Calculated properties

compound	symmetry	system	method	remark	result	experimental value
Hg2Br3I	Cm, No. 8	-	LDA	-	mh* (harmonic average over directions) 0.640 m_e; G_Hill 7.57 GPa; Young's modulus (Voigt–Reuss–Hill average) 19.46 GPa; ν (Hill average) 0.285	-
AgAuCuSbS4	P222	-	r2SCAN	without LO-TO splitting	top zone-centre optical mode 368 cm⁻¹	-
VIrPd	P63/mmc	on the lattice of VIrCo	PBEsol+SOC	-	density of states within about 0.2 eV of the Fermi energy 0.896 states/eV per atom	-
Mo2AsP	Pmn21, No. 31	-	r²SCAN+SOC	-	density of states within about 0.2 eV of the Fermi energy 0.485 states/eV per atom	-
Y2BiO2	I4/mmm, No. 139	+1.2% (100) biaxial strain	HSE06	-	calculated energy gap 0.00 eV	unstrained Y2BiO2 (I4/mmm): band gap = 0 eV (a metal, no gap)
Ga4AlP3As2	Imm2	-	evGW@r²SCAN	-	calculated Eg^dir 2.137 eV	-
D019 Fe3Sn	P63/mmc	+2.4% biaxial strain in the (0001) plane, other dimensions held	r2SCAN	-	net magnetization 2.04 Bohr magnetons per atom	Fe3Sn (P63/mmc): net moment = 1.7 μB/atom (at 2 K, by SQUID magnetometry, on a single crystal)
GeZr3O8	I-42m, No. 121	-	r²SCANh	-	calculated Eg^dir 5.675 eV	-
CaZn	Pm-3m, No. 221	-	HSE06	-	volume 25.6 A^3/atom	-
NbRh2Zn	I4/mmm, No. 139	-	PET-OMat-S (machine-learned potential)	without LO-TO splitting	top zone-centre optical mode 208 cm⁻¹	-
LiSr2AgO4	P4/mmm, No. 123	[001] axis strained uniaxially by -3%	HSE06	-	volume 13.5 A^3/atom	-
Pd4Pt2Ge3	Amm2, No. 38	-	BEEF-vdW	-	density of states within about 0.4 eV of the Fermi energy 0.254 states/eV per atom	-